DFT results

Task: estimate the PET-OMat-S (machine-learned potential) result for tetragonal Ga6AlSb7 (I-4m2).
Answer: frequency of the lowest Γ-point optical mode (negative values denote imaginary frequencies) 36.06 cm^-1, directionally averaged lattice thermal conductivity κ_L at 300 K 19.92 W/m-K, lattice thermal conductivity perpendicular to the c axis at 300 K 22.40 W/m-K and isotopically pure lattice thermal conductivity κ_pure at 300 K, averaged over x, y and z 20.24 W/m-K

Q: What does DFT-PBEsol give for tetragonal ScPt2In (I-4m2)?
A: The room-temperature resistivity is 13.8 μΩ·cm.

Task: estimate the SCAN result for tetragonal CaPtGeSi2 (I4mm) (remark: doubtful: it includes the strain energy of another functional's geometry).
Answer: formation energy per atom -0.73 eV per atom

Q: What does DFT-r2SCAN give for monoclinic Au2ZnSnSe3S (Cm)?
A: The frequency of the lowest Γ-point optical mode (negative values denote imaginary frequencies) is -44.08 cm^-1.

Q: What does DFT-HSE06 give for cubic Ti4BN3 (Pm-3m)?
A: The computed bandgap energy is 0.00 eV.

Task: estimate the DFT-r2SCAN result for PbGe8Si3 (P3m1).
Answer: V/N 23.4 A^3/atom

Task: estimate the rigid-ion Morse (force field) result for tetragonal SrLi2O2 (I4_1/amd).
Answer: Voigt–Reuss–Hill shear modulus 27.32 GPa, modulus of elasticity (Hill average) 71.27 GPa, C11 102.0 GPa, C12 13.18 GPa, C13 43.31 GPa and C33 182.2 GPa

Task: estimate the DFT-r2SCAN result for AlGa4N5 (I4/m).
Answer: density 6.816 g/cm³, avg. NN distance r_NN 2.068 Å, length of lattice vector a 6.618 Å, unit cell dimension c 4.181 Å and mean Al-site bond distance (CN = 6) 2.063 Å

Q: What does DFT-PBEsol give for trigonal TlSnGaF6 (P3) (remark: without LO-TO splitting)?
A: The ω_max(Γ) is 509 cm^-1.

Q: What does DFT-PBEsol give for hexagonal Mg3AlB8 (P6/mmm) (remark: without LO-TO splitting)?
A: The ω_max(Γ) is 872 cm^-1.

Task: estimate the r2SCAN+D3(BJ) result for triclinic C2BrNO (P-1) (remark: without LO-TO splitting).
Answer: ω_max(Γ) 2292 cm^-1

Task: estimate the DFT-r2SCAN result for rhombohedral Zr3N4 (R-3m).
Answer: V/N 12.3 A^3/atom
In the lab, Zr3N4 (I-43d) shows a volume of 10.94 Å³/atom (diffraction).

Task: estimate the DFT-r2SCAN result for orthorhombic BaCaMgTe3 (Cmcm) (+3% biaxial strain in the (100) plane).
Answer: ε_s 12.2

Q: What does DFT-r2SCAN give for monoclinic Lu2Si2O7 (C2/m) (+3% biaxial strain in the (100) plane)?
A: The computed smallest valence-to-conduction band gap at the same k-point is 5.226 eV.
Experimentally, unstrained Lu2Si2O7 (C2/m) has an optical gap of 7.15 eV (10 K, exciton peak in synchrotron VUV luminescence excitation).

Task: estimate the DFT-PBEsol result for trigonal Ti3V3C2N4 (P3m1).
Answer: frequency of the lowest Γ-point optical mode (negative values denote imaginary frequencies) 120.2 cm^-1

Q: What does r2SCAN+D3(BJ) give for Cu2Al3 (P-3m1) (+1.2% shear strain between [11-20] and [0001])?
A: The electronic DOS in a window of about ±0.2 eV centered on the Fermi energy is 0.211 states/eV per atom.